First-principles data

Task: estimate the DFT-PBE result for cubic Ta1 V2 W1 (Fm-3m).
Answer: bulk modulus 214 GPa

Q: What does BLYP give for orthorhombic H1 In1 O1 (Fddd)?
A: The bulk modulus is 97 GPa.

Task: estimate the SevenNet-l3i5 (machine-learned potential) result for CaZrO3 (P4mm).
Answer: bulk modulus 91 GPa
When CaZrO3 (Pnma) is measured, the bulk modulus is 154 GPa.

Q: What does DFT (r2SCAN) give for cubic N1 Zr1 (Fm-3m) (lattice parameters set to InN values)?
A: The bulk modulus is 217 GPa.
Experiment gives unstrained N1 Zr1 (cubic rocksalt, Fm-3m) a bulk modulus of 249 GPa.

Q: What does MACE-MPA-0+D3(BJ) (machine-learned potential) give for orthorhombic Ca2 K3 O6 Sb1 (Fddd)?
A: The bulk modulus is 78 GPa.

Q: What does PET-OMat-S (machine-learned potential) give for rhombohedral Hg1 Se1 Te1 Zn1 (R3m)?
A: The bulk modulus is 41 GPa.

Q: What does DFT (LDA) give for B2 HfPt?
A: The bulk modulus is 208 GPa.

Task: estimate the DFT (LDA) result for tetragonal ordered Cd0.2Zn0.8S (I-4m2).
Answer: bulk modulus 82 GPa

Task: estimate the MACE-MPA-0 (machine-learned potential) result for ZrGeSi2N4O2 (P1).
Answer: bulk modulus 91 GPa

Task: estimate the EAM (force field) result for PtAu (R-3m).
Answer: bulk modulus 213 GPa

Task: estimate the PET-OMAD-S (machine-learned potential) result for bcc Be.
Answer: bulk modulus 116 GPa
As measured, Be (P63/mmc) has a bulk modulus of 116 GPa.

Task: estimate the PBE+D3(BJ) result for 1T-NbSe2 (P-3m1).
Answer: bulk modulus 51 GPa
Experimentally, NbSe2 (P63/mmc) has a bulk modulus of 41 GPa.

Task: estimate the DFT-PBEsol result for orthorhombic O5 Sb1 Ta1 (Pmc21).
Answer: bulk modulus 196 GPa

Q: What does PET-OMAD-S (machine-learned potential) give for cubic Ag1 La1 (Pm-3m)?
A: The bulk modulus is 56 GPa.
In experiments on Ag1 La1 (Pm-3m), the bulk modulus is 48.9 GPa (270 K, from measured elastic constants).

Task: estimate the DFT-PBEsol result for diamond cubic Si (Fd-3m).
Answer: bulk modulus 94 GPa
In experiments on it, the bulk modulus is 100 GPa (cubic).

Q: What does DFT-PBEsol give for rhombohedral Mg1 O6 Sn2 Zn1 (R3)?
A: The bulk modulus is 157 GPa.

Task: estimate the PET-OMat-S (machine-learned potential) result for orthorhombic Co1 Pt1 Ru1 Si6 (Imm2).
Answer: bulk modulus 149 GPa

Q: What does PBE+D3 give for trigonal Al1 Ga2 In1 Sb4 (P3m1)?
A: The bulk modulus is 47 GPa.

Q: What does SevenNet-l3i5 (machine-learned potential) give for orthorhombic Ca1 O4 S1 (Pmn21)?
A: The bulk modulus is 37 GPa.
Measurements on Ca1 O4 S1 (anhydrite, Cmcm) find a bulk modulus of 56.1 GPa.

Task: estimate the MACE-MPA-0+D3(BJ) (machine-learned potential) result for hexagonal Li8 O6 Sn1 (P63cm).
Answer: bulk modulus 82 GPa

Task: estimate the DFT (LDA) result for tetragonal ordered CdS0.6Se0.4 (I-4m2).
Answer: bulk modulus 61 GPa

Q: What does DFT-PBEsol give for B2 YAu (Pm-3m)?
A: The bulk modulus is 96 GPa.

Q: What does SevenNet-0 (machine-learned potential) give for hexagonal C2 Hf1 Si1 (P63mc)?
A: The bulk modulus is 193 GPa.

Q: What does DFT-PBEsol give for rhombohedral Co3 Ge1 Ir1 Si3 (R3)?
A: The bulk modulus is 234 GPa.

Q: What does DFT-PBE give for K2IrMoO6 (P4/mmm)?
A: The bulk modulus is 172 GPa.

Q: What does DFT (LDA) give for fcc Al?
A: The bulk modulus is 85 GPa.
In experiments on Al (Fm-3m), the bulk modulus is 70 GPa (approximate).

Task: estimate the MACE-MPA-0 (machine-learned potential) result for tetragonal Al1 La2 O6 Sc1 (P4/mmm).
Answer: bulk modulus 177 GPa

Q: What does DFT-PBEsol give for NaAg2Br2I (P3m1)?
A: The bulk modulus is 34 GPa.

Task: estimate the PET-OMat-S (machine-learned potential) result for orthorhombic Al1 As1 In4 Sb4 (Imm2).
Answer: bulk modulus 41 GPa

Task: estimate the MACE-MPA-0 (machine-learned potential) result for CaSrTa2O6 (P4/mmm).
Answer: bulk modulus 188 GPa

Q: What does SevenNet-l3i5 (machine-learned potential) give for tetragonal C1 Si2 Sn3 (I-4m2)?
A: The bulk modulus is 63 GPa.

Task: estimate the MACE-MPA-0 (machine-learned potential) result for cubic B6 Co21 Fe2 (Fm-3m).
Answer: bulk modulus 227 GPa